Calculated properties

wurtzite AlN with Ca on 6.25% of the cation sites and compensating vacancies on 2.08% of the N sites, stress-free, one quasi-random Al45Ca3N47 cell / r²SCAN+rVV10 (remark: not checked against measurements) / a-axis lattice constant 3.148 Å / c-axis lattice parameter 4.995 Å
perovskite SrTiO3 with 1 Bi and 1 Li both substituting for Sr per 4 formula units, most stable of the arrangements considered, mechanically free, symmetry Pm, pseudocubic a, b, c from shortest to longest / PBEsol (remark: not checked against measurements) / a-axis lattice constant 3.843 Å / unit-cell edge length b 3.853 Å / c-axis lattice constant 3.956 Å / cell volume per formula unit 58.57 Å^3 / mean bridging-anion bond angle between neighbouring octahedra 158.7 deg / maximum absolute deviation of the lattice angles α, β, γ from 90° 1.3 deg
orthorhombic WB, cell edges c, a, b in order of increasing length / PBEsol / cell parameter a 3.153 Å / cell parameter along the b axis 8.445 Å / c-axis lattice parameter 3.084 Å; vs expt.: a = 3.135, b = 8.454, c = 3.066 Å (on the paper's own axes)
germanium-doped zinc blende AlN, 12.5% of cation sites, with vacancy compensation on 4.17% of cation sites, zero pressure, one Al40Ge6N48 SQS / PBEsol (remark: not checked against measurements) / a-axis lattice constant 4.388 Å